Q: What does r2SCAN meta-GGA give for MnFe5 in F-43m (at 5 GPa)?
A: The magnetic moment is 2.55 μB/atom.

Q: What does AM05 give for Hf2TaNbN4 in No. 156?
A: The density of states within about 0.2 eV of the Fermi level is 0.290 states/eV per atom.

Q: What does HSE06 hybrid DFT give for NiAs-type beryllium telluride (remark: doubtful: it includes the strain energy of another functional's geometry)?
A: The formation energy is 0.06 eV/atom.

Q: What does DFT (PBEsol) give for niobium diarsenide in No. 12 (+3% (100) biaxial strain, out-of-plane dimension fixed) (remark: without LO-TO splitting)?
A: The highest zone-center phonon is 268 cm-1.
Experimentally, unstrained NbAs2 (monoclinic, C2/m) has a highest zone-centre phonon of 300 cm⁻¹ (single crystal, 10 K, polarized Raman scattering).

Task: estimate the DFT (PBEsol) result for Ba2SrAu in Amm2.
Answer: lowest optical phonon at the zone centre (negative if imaginary) 44.24 cm⁻¹

Q: What does r2SCAN meta-GGA give for Si4C3Ge in Pmm2 (+2% biaxial strain in the (001) plane, other dimensions held) (remark: doubtful: the k-mesh, or the interpolation on it, may be too coarse)?
A: The longest distance from Ge to its first shell of neighbours is 2.334 Å.

Q: What does r2SCAN meta-GGA give for lanthanum vanadate in No. 125 (at p = 1.5 GPa)?
A: The volume is 13.2 Å³/atom.
Measurements on LaVO4 (P21/c) at ambient pressure find a volume of 13.91 Å³/atom (diffraction).

Task: estimate the v2-sregTM result for Mg2CoSn in No. 194 (+1% strain applied along the [11-20] axis).
Answer: computed band gap 0.00 eV